Formula; Space group; Case; Functional; Remark; Calculated electronic band gap [eV]; experiment
Bi2CuU; P4/nmm; (100) surface plane, 9.0 Å thick film; hybrid DFT (HSE06); not the ground state; 0.00; -
BiSn2Ni3; Cmcm; -; DFT (PBEsol); -; 0.00; -
OsCrKO6; P312; -; DFT (PBEsol); not the ground state; 0.00; -
AlGa2B2P5; Cm; -; hybrid DFT (HSE06); -; 1.41; -
Hf2RuRh; Fm-3m; (110) surface, 9.1 Å film; hybrid DFT (HSE06); -; 0.00; -
GeSi2; P21/m; (100) surface plane, 11.0 Å layer with hydrogen surface passivation; hybrid DFT (HSE06); -; 1.78; -
La12AlLu2YO4; Pmm2; -; HSE12s; -; 0.00; -
ThCr2Si2-type Rh2BaAs2; -; (101) surface plane, 3.8 Å thick film; DFT (r2SCAN); -; 0.00; -
ordered Mg0.25Cd0.25Zn0.5O; I-4m2; (100) surface plane, 6.6 Å thick film; HSEsol; -; 1.95; -
Au2Ag3; -; (0001) film, about 12 Å thick ({111} on the underlying cubic axes), with Cu for the outermost Ag; TASK; -; 0.00; -
Sr3Bi2; P-3m1; -; DFT (PBEsol); -; 0.18; -
NpNi2Ge2; I4/mmm; (100) surface, 8.0 Å film; rVV10; not the ground state; 0.00; -
ordered Co2FeSi0.25Ge0.75; Pm-3m; -; PBEsol+DMFT; -; 0.00; -
PtRu; P4/mmm; -; hybrid DFT (HSE06); -; 0.00; -
Ta2WO6; P42/mnm; (001) surface, 12.7 Å film; hybrid DFT (HSE06); -; 0.00; -
Zr4SnC2Sb; P-6m2; (11-20) surface, 8.4 Å film; DFT (PBEsol); -; 0.00; -
ordered Ga0.2Al0.8As0.6Sb0.4; I-4m2; (100) surface plane, 8.3 Å thick film; hybrid DFT (HSE06); -; 1.39; -
Pb4SSe3; C2/m; (010) surface, 6.4 Å film; HISS; -; 0.57; -
ordered Sr2.5Ca0.5Zn2; P4/mmm; (101) surface plane, 11.3 Å thick film; BEEF-vdW; -; 0.00; -
Al6Cu2RuW; Amm2; (010) surface plane, 6.4 Å thick film; hybrid DFT (HSE06); -; 0.00; -
BaCa3Se4; P4/mmm; (110) surface, 15.3 Å film; HSEsol; -; 2.85; -
ordered PbS0.25Se0.25Te0.5; C2/m; (010) surface plane, 8.8 Å thick film; hybrid DFT (HSE06); -; 1.65; -
CdAt2; C2/m; -; hybrid DFT (HSE06); -; 2.16; -
NbTe2; P-6m2; -; HSEsol; -; 0.00; NbTe2 (C2/m): band gap 0 eV (a metal, no gap)
Cu3Ag5; R3m; (11-20) surface plane, 4.2 Å thick film; DFT (PBEsol); -; 0.00; -
SnTlTi; P21/m; -; AM05; -; 0.00; -
NiPtCoFe; R3m; (11-20) surface plane, 6.5 Å thick film; DFT (r2SCAN); -; 0.00; -
Hg5BeTe6; Cm; (010) surface plane, 6.7 Å thick film; BLYP; -; 0.98; -
CrW8; I4/mmm; (110) surface plane, 13.2 Å thick film; hybrid DFT (HSE06); -; 0.00; -
ZnCd2Se3; P3m1; -; hybrid DFT (HSE06); -; 1.58; ZnCd2Se3 (alloy, P63mc): band gap 1.99 eV (295 K, photoluminescence)
ZnNi3Ta2; P63/mmc; (10-10) surface plane, 4.2 Å thick film; HSEsol; -; 0.00; -
NiPt2Y3; P4/mmm; -; HISS; -; 0.00; -